formula  space group  system  method  remark  result  observed
KNaZn2F6  Fm-3m  +3% uniaxial strain along [001]  PW91  -  average volume per atom 13.7 Å3/atom  -
rhombohedral barium titanium oxide  -  (0001)-plane biaxial strain: +2%  rigid-ion Morse (force field)  doubtful  average volume per atom 13.2 Å3/atom  unstrained BaTiO3 (R3m): volume = 12.85 Å³/atom (diffraction)
dicobalt germanide  Pnma, orthorhombic  (010)-plane biaxial strain: -1%  DFT (PBEsol)  -  net magnetic moment μ 0.27 Bohr magnetons per atom  -
trigonal GST-147  -  +1% uniaxial strain parallel to [0001]  HSE06@PBE  doubtful: the step to a band edge, which was taken from another method's bands, may not hold here  calculated bandgap 0.33 eV  GeSb4Te7 (amorphous): optical gap = 0.5 eV (film, optical transmission)
TaTi3Si4  Pmmm, orthorhombic  -2% uniaxial strain parallel to [001]  DFT (PBEsol)  -  distance from Si to its farthest first-shell neighbor 2.886 Å; mean ε_trans 0.917 %  -
ordered In0.25Ga0.75Se  P3m1, trigonal  -  HSE06 hybrid DFT  -  calculated direct gap Eg,dir 1.439 eV  -
In7AlP2As6  Pm, monoclinic  at 6 GPa  DFT (PBE)  -  distance from In to its farthest first-shell neighbor 2.607 Å; relative volume change -8.824 %  -
ideal β-cristobalite germanium oxide  -  -  DFT (PBE)  -  formation energy per atom -1.49 eV atom⁻¹  GeO2 (P3121): formation enthalpy = -550 kJ/mol (298 K, thermochemical tables)
Si3GeSn2  F222  -  MACE-MPA-0 (machine-learned potential)  -  GH 17.29 GPa; VRH Young's modulus 47.99 GPa; Poisson's ratio νH in the Hill approximation 0.388; speed of sound (longitudinal, polycrystalline) 4.191 km/s; speed of sound (shear waves, polycrystal) 1.792 km/s; θD from elastic constants 221.1 K  -
Pb4Nb2O9  P-3m1  -  DFT (PBE)  -  average volume per atom 16.4 Å3/atom  -
HgMg3S2Se2  P3m1, trigonal  (11-20)-plane biaxial strain: -2%  r2SCAN meta-GGA  -  strain energy per atom 4.802 meV atom⁻¹; average of the two in-plane principal stresses (tension taken as positive) -1.455 GPa  -
Hf2CN  C2, monoclinic  -  SCAN  -  average volume per atom 11.8 Å3/atom  -
ordered Cd0.5Zn0.5O  P-4m2, tetragonal  (100)-plane biaxial strain: +0.5%  PBEsol+SOC  -  average volume per atom 13.8 Å3/atom  -
Ni  Fm-3m  spins alternating (001) planes  PW91  -  net magnetic moment μ 0.00 Bohr magnetons per atom  Ni (Fm-3m): saturation moment per atom = 0.6 μB (bulk value)
rhombohedral antimony  R-3m, rhombohedral  (0001)-plane biaxial strain: -2%  DFT (PBE)  -  min. optical phonon freq. at Γ (imag. as negative) 118.1 cm^-1  -
hcp hafnium  P63/mmc, hexagonal  -1% uniaxial strain parallel to [11-20]  DFT (PBE)  -  density of states within about 0.2 eV of the Fermi energy 0.799 states/eV per atom; average vF 3.935 10⁵ m/s; strain energy per atom 1.093 meV atom⁻¹; axial stress under uniaxial loading (tensile positive) -1.483 GPa  -
Hf3ZrS5Se3  Cm, monoclinic  (100)-plane biaxial strain: +1%  PET-OMat-S+D3(BJ) (machine-learned potential)  -  strain energy per atom 2.102 meV atom⁻¹; average of the two in-plane principal stresses (tension taken as positive) 1.489 GPa  -
LaPt3B  P6/mmm, hexagonal  -  PET-OMat-S (machine-learned potential)  without LO-TO splitting  highest-frequency Γ mode without LO–TO splitting 520 cm^-1  -
IrCoCu4Al6  P2/m, monoclinic  at 12 GPa  DFT (PBEsol)  -  distance from Cu to its farthest first-shell neighbor 2.388 Å; relative volume change -7.007 %  -
Au3InBi  P2/m, monoclinic  (001)-plane biaxial strain: -1%  DFT (PBEsol)  -  average of the two in-plane principal stresses (tension taken as positive) -0.721 GPa  -
scandium(III) oxide  C2/m, monoclinic  -  r2SCAN meta-GGA  -  average volume per atom 12.1 Å3/atom  Sc2O3 (Ia-3): volume = 11.96 Å³/atom (diffraction)
SrCu2O3  Cmmm, orthorhombic  -3% biaxial (001) strain at constant perpendicular cell length  DFT (PBE)  doubtful  average of the two in-plane principal stresses (tension taken as positive) -14.32 GPa  -
4H-silicon carbide  -  -  PET-OMat-S (machine-learned potential)  -  min. optical phonon freq. at Γ (imag. as negative) 191.4 cm^-1  -
löllingite-type ruthenium diarsenide  -  -  WC  -  calculated bandgap 0.45 eV  band gap = 0.8 eV